Within HSE06 hybrid DFT, RbK2LuBr6 [R3] is found to have an atomic volume of 40.2 Å³/atom.
AlGaIn3P5 [Cm, #8] was studied in HSE06 hybrid DFT, where its atomic volume equals 23.4 Å³/atom.
Within DFT (PBEsol), SiTe4Zn2 [I-42m, #121] is found to have an atomic volume of 29.3 Å³/atom.
Within rSCAN, AgRuW2 [Cmmm, #65] is found to have an atomic volume of 15.2 Å³/atom.
AgMgSn [I4mm] was studied in PET-MAD-S 1.6 (machine-learned potential), where its atomic volume equals 20.9 Å³/atom.
Within r2SCAN meta-GGA, IrNb8 [I4/mmm, #139] is found to have an atomic volume of 17.5 Å³/atom.
H (hydrogen) [Pa-3, #205] (4 GPa) was studied in PET-OMAD-S+D3(BJ) (machine-learned potential), where its atomic volume equals 5.7 Å³/atom.
Hf3N4 (trihafnium tetranitride) [C2/m, #12] was studied in r2SCAN meta-GGA, where its atomic volume equals 13.1 Å³/atom. Experiment gives Hf3N4 (I-43d) a volume of 10.75 Å³/atom (diffraction).
Hg4TeSe3 [Pm] was studied in PET-OMat-S+D3(BJ) (machine-learned potential), where its atomic volume equals 28.6 Å³/atom.
GeSiO4 [Cmmm] (-0.8% biaxial strain in the (010) plane) was studied in DFT (PBEsol), where its atomic volume equals 8.5 Å³/atom.
Within r2SCAN+rVV10, Ru3Sn2Si [Cmmm] is found to have an atomic volume of 15.1 Å³/atom.
CuHfZr4 [P4/mmm, #123] was studied in DFT (PBEsol), where its atomic volume equals 20.3 Å³/atom.